Simulation summary

Experimentally, SnTe (Fm-3m) has a band gap of 0.18 eV (NaCl type, 300 K). With DFT-r2SCAN, we obtain for rock-salt SnTe (space group Fm-3m) (remark: doubtful: the gap is so narrow that the bands may be crossed or inverted) a calculated band gap Eg of 0.1 eV. With DFT-HSE06, we obtain for LiAuO (space group #15) (at 2.5 GPa) a calculated band gap Eg of 1.3 eV. In experiments on unstrained InGaS3 (P61), the band gap is 2.73 eV (imaging spectroscopic ellipsometry). With HSE06@PBE, we obtain for InGaS3 (space group #148) (under uniaxial strain of -0.75% in the [0001] direction) a calculated band gap Eg of 1.1 eV. With DFT-PBE, we obtain for Zr2GeSiO8 (space group Cmm2) a calculated band gap Eg of 2.5 eV. With HSEsol, we obtain for a sheet of MoSnS4 a calculated band gap Eg of 0.0 eV. Calculations on WMo6CrN8 (space group Pm) with DFT-PBEsol yield a calculated band gap Eg of 0.0 eV. With SCAN, we obtain for MgCd2PAs (space group #156) (under uniaxial strain of +3.6% in the [11-20] direction) a calculated band gap Eg of 0.3 eV. With DFT-PBE, we obtain for MgSn2O3 (space group #36) (same cell size and shape as MgZn2O3) a calculated band gap Eg of 0.0 eV. With HSE06@PBE, we obtain for HfZrO4 (HZO) (space group #115) (under uniaxial strain of -0.8% in the [110] direction) a calculated band gap Eg of 6.3 eV. Calculations on Na3WN3 (space group Cc) with PBE0@PBE yield a calculated band gap Eg of 3.5 eV. Calculations on WMoN2 (space group #164) (biaxially strained by -1.5% in the (0001) plane, cell otherwise fixed) with DFT-r2SCAN yield a calculated band gap Eg of 0.0 eV. With optB86b-vdW, we obtain for Ti5Nb2NiSi8 (space group Pm) (-1% biaxial strain in the (001) plane) a calculated band gap Eg of 0.0 eV.